- AlN2Y (R-3m, No. 166), in the YScN2 lattice: WC theoretical VBM–CBM gap 0.9 eV
- AlIn2P2Sb (Imm2, No. 44): PBEsol E_form -0.2 eV/atom
- GeO6Si2 (C222, No. 21): GLLB-SC (remark: doubtful) directionally averaged hole effective mass (harmonic mean) 3.574 m0
- CN2NbZr2 (Pm, No. 6): rVV10 E_form -1.0 eV/atom
- Bi2Se3 (R-3m, No. 166): PBEsol average volume per atom 26 Å^3/atom; vs experimental value: volume = 28.38 Å³/atom (diffraction)
- GeNi2Pd2Si3 (Pm, No. 6), +1% biaxial strain parallel to (001): PBEsol distance from Ge to its farthest first-shell neighbor 2.528 Å, lattice strain Δd/d0 of the (001) planes -1.081 %
- AlGa2N3 (P3m1, No. 156), [1-100], [0001] shear strain component = +4.5%: PET-OMat-S (machine-learned potential) E_strain 7.259 meV/atom, τ 4.550 GPa
- As6B3Ga2In (P3m1, No. 156): r2SCAN+rVV10 DOS within ~0.4 eV of EF 0.372 states/eV per atom
- Mg5O6Zn (Cmmm, No. 65): PBEsol E_form -2.6 eV/atom
- cubic F2Sr, -1.6% biaxial strain parallel to (110): GW (G0W0@PBE) theoretical min. direct gap 10.35 eV
- O2-CoLiO2 (P63mc, No. 186), -1.5% biaxial strain parallel to (0001): PBEsol (remark: doubtful) total (electronic + ionic) dielectric constant 15
- LaN4Sc3 (Cmmm, No. 65): PET-OMAD-S (machine-learned potential) incompressibility 168 GPa
- HfO4S, isolated sheet: PW91 valence band maximum below the vacuum level 4.8 eV
- LaRbS2 (R-3m, No. 166), uniaxial [0001] strain of +1.6%: PBEsol theoretical min. direct gap 2.691 eV
- YTaO4 (P21), +1% biaxial strain in the (010) plane, other dimensions held: HSE06@PBE theoretical VBM–CBM gap 5.1 eV; vs experimental value: YTaO4 (P2/c): optical gap = 5.1 eV (at an unstated temperature, from absorption and luminescence, on a powder)
- AlAsInP (R3m, No. 160), in the InGaPAs lattice: SevenNet-l3i5 (machine-learned potential) lowest zone-center optical phonon frequency (negative if imaginary) 79.38 cm-1
- AuInLi2 (F-43m, No. 216), at 5 gigapascals: r2SCAN unit-cell parameter a 6.332 Å, density ρ 8.520 g/cm^3, average nearest-neighbor distance 2.742 Å, mean bond length between the In site and its 8 nearest neighbours 2.742 Å; vs experimental value: AuInLi2 (F-43m) at ambient pressure: a = 6.466 Å (diffraction)
- MgZn4O5 (R3m), +3% biaxial strain in the (0001) plane: PBE unit-cell parameter a 3.370 Å, cell length c 39.09 Å, density ρ 4.740 g/cm^3, average nearest-neighbor distance 2.011 Å, smallest first-neighbour distance of magnesium 2.001 Å, distance from Mg to its farthest first-shell neighbor 2.025 Å
- HfZrSi2O8 (I-4m2), -4.5% biaxial strain in the (110) plane: PBEsol (remark: doubtful) E_strain 49.13 meV/atom
- RhCo3Pt (R3m), +0.8% biaxial strain in the (0001) plane: PBEsol unit-cell parameter a 2.633 Å, cell length c 30.99 Å, density ρ 12.72 g/cm^3, average nearest-neighbor distance 2.492 Å, smallest first-neighbour distance of cobalt 2.421 Å, distance from Co to its farthest first-shell neighbor 2.633 Å
- As2Ge2STe4 (Cm, No. 8): SCAN (remark: doubtful: it includes the strain energy of another functional's geometry) E_form 0.0 eV/atom
- CoCuTi2 (P4/mmm, No. 123), -0.5% biaxial strain parallel to (100): PBEsol average volume per atom 13 Å^3/atom
- In2GaAlSe6 (P-6m2): PBEsol (remark: doubtful) elastic stiffness constant C44 29.48 GPa, Poisson's ratio νH in the Hill approximation 0.364, polycrystalline longitudinal sound velocity 4.072 km s⁻¹, transverse acoustic velocity vT in polycrystalline form 1.883 km s⁻¹, Debye characteristic temperature from elastic data 217.9 K
- Dion–Jacobson layered perovskite CsLaNb2O7, uniaxial [001] strain of +2.25%: PBE theoretical min. direct gap 1.781 eV
- Ni2RuSi6 (P-3m1, No. 164): PBEsol theoretical VBM–CBM gap 0.0 eV
- Au3Ni3Sn2 (R-3m, No. 166), +0.75% biaxial strain parallel to (11-20): PET-OMat-S (machine-learned potential) E_strain 0.455 meV/atom, mean in-plane stress σ∥ (positive = tensile) 0.546 GPa
- HfS2Se2Sn, isolated sheet, in the TiSnS2Se2 lattice: LDA theoretical VBM–CBM gap 0.0 eV
- HfSi4Ta2Zr (Pmm2, No. 25), +1% biaxial strain parallel to (001): PET-OMat-S (machine-learned potential) average volume per atom 17 Å^3/atom
- Li6Se8SiW (P-42m, No. 111): PBE E_form -0.8 eV/atom
- BiSb3Se2Te4, isolated sheet: HSE06@PBE theoretical min. direct gap 1.332 eV
- GeO5W (I4mm, No. 107): PBE effective mass of electrons 1.14 m0
- W3MoS3Se5 (P3m1), -3% uniaxial strain along [11-20], other dimensions held: HSE06@PBE theoretical min. direct gap 2.118 eV